{"compound": "SrTi2HfO6", "space_group": "R32", "method": "AM05", "density of states within about 0.2 eV of the Fermi level [states/eV per atom]": 0.434, "spin polarisation near the Fermi level [%]": 39.79, "largest spin moment on one atom [μB]": 0.599}
{"compound": "δ-WN", "space_group": "P-6m2", "system": "+2% biaxial strain in the (0001) plane", "method": "DFT-PBEsol", "lowest optical phonon at the zone centre (negative if imaginary) [cm⁻¹]": 451.5}
{"compound": "Pt₂Pd₂GeSi₃", "space_group": "Pm", "system": "at a pressure of 15 GPa", "method": "DFT-PBEsol", "volume [Å³/atom]": 14.1}
{"compound": "AlHf₂VO₈", "space_group": "I4̄", "system": "under biaxial strain of +2.4% in the (001) plane", "method": "DFT-PBE", "strain normal to the (001) plane [%]": -1.922}
{"compound": "TiTa₂Nb₂N₅", "space_group": "R3m", "system": "at a pressure of 8 GPa", "method": "revPBE", "calculated band gap [eV]": 0.00}
{"compound": "rutile HfO₂", "system": "uniaxial strain ε = +2% along [110]", "method": "GW (G0W0 from LDA)", "calculated band gap [eV]": 5.80, "expt.": "unstrained HfO2 (P21/c): band gap 5.9 eV"}
{"compound": "Hg2SSe", "space_group": "R3m", "method": "DFT-PBEsol", "remark": "doubtful", "volume [Å³/atom]": 27.3}
{"compound": "Ca₂HgB₂O₆", "space_group": "R3̄m", "method": "DFT-PBE", "remark": "doubtful", "hole mass (harmonic mean over directions) [m_e]": 1.354}
{"compound": "SbB₃N₄", "space_group": "Pmm2", "method": "GFN1-xTB (tight binding)", "remark": "without LO-TO splitting", "top optical phonon [cm-1]": 1606}
{"compound": "Al₄P₂AsSb", "space_group": "R3m", "method": "MACE-MPA-0 (machine-learned potential)", "elastic constant C44 [GPa]": 31.37, "Poisson's ratio (Hill average)": 0.312, "Vickers hardness (empirical estimate) [GPa]": 5.154, "longitudinal speed of sound in a polycrystal [km/s]": 6.172, "transverse speed of sound in a polycrystal [km/s]": 3.226, "elastic Debye temperature [K]": 376.7}
{"compound": "HgMg₃S₂Se₂", "space_group": "P3m1", "method": "SevenNet-0 (machine-learned potential)", "volume [Å³/atom]": 26.1}
{"compound": "Pb₂TiSnO₆", "space_group": "Amm2", "system": "under +2.25% shear between [001] and [010]", "method": "MS2", "remark": "doubtful", "hole mass (harmonic mean over directions) [m_e]": 0.691}